First-principles data

matlockite-type BaFBr (ε = +2.4% along [110], all other strain components zero) was studied in HSE06 hybrid DFT, where its calculated energy gap equals 6.09 eV. Experimentally, unstrained BaFBr (P4/nmm) has a band gap of 8.3 eV (excitation spectrum threshold).
Within B3LYP, CdVO3 in Cmcm (started as Cmcm) is found to have a calculated energy gap of 2.99 eV.
Within GGA-PBEsol, Ga3PAs2 in Cm (Cm order with 44% unlike pairs) is found to have a calculated energy gap of 0.79 eV.
Within DFT-LDA, CaHgBiF in P4/nmm is found to have a calculated energy gap of 0.00 eV.
Within r2SCAN meta-GGA, PbB2GeO6 in R-3 (-3% biaxial strain in the (0001) plane) is found to have a calculated energy gap of 4.56 eV.
Within rVV10, a 2D sheet of WMoO6 is found to have a calculated energy gap of 1.31 eV.
Within GW (G0W0@PBE), macedonite (PbTiO3) ((100) plane strained biaxially by +2.4%) is found to have a calculated energy gap of 3.29 eV.
Within rev-vdW-DF2, Hf3N2O3 in Cmcm, #63 (+2.25% [001] uniaxial strain) is found to have a calculated energy gap of 3.38 eV.
GaAlN2 in R3m (+6.75% shear strain between [11-20] and [1-100]) was studied in GGA-PBEsol, where its calculated energy gap equals 2.37 eV.
3C-SiC in F-43m, #216 (+2% [110] uniaxial strain) was studied in GFN1-xTB (tight binding), where its calculated energy gap equals 1.82 eV. In experiments on unstrained SiC (3C, F-43m), the band gap is 2.36 eV (298 K).
Within AM05, TiGeO4 in Pmn2_1, #31 is found to have a calculated energy gap of 1.63 eV.
Within GGA-PBE, LuAuSn in P6_3mc, #186 (under an applied pressure of 3 GPa) is found to have a calculated energy gap of 0.00 eV.
Within rev-vdW-DF2, h-BN (ε = -2.4% along [0001], all other strain components zero) is found to have a calculated energy gap of 3.35 eV. Experimentally, unstrained BN (hexagonal, P63/mmc) has a band gap of 6.4 eV (approximate).
BaAl2HfO6 in P4/mmm, #123 was studied in GGA-PBE, where its calculated energy gap equals 2.04 eV.
Within GGA-PBE, WMoN2 in P-3m1, #164 (strained +2.25% in shear between [0001] and [1-100]) is found to have a calculated energy gap of 0.00 eV.
Li6MgO4 in P63mc was studied in HSE06 hybrid DFT, where its calculated energy gap equals 5.92 eV.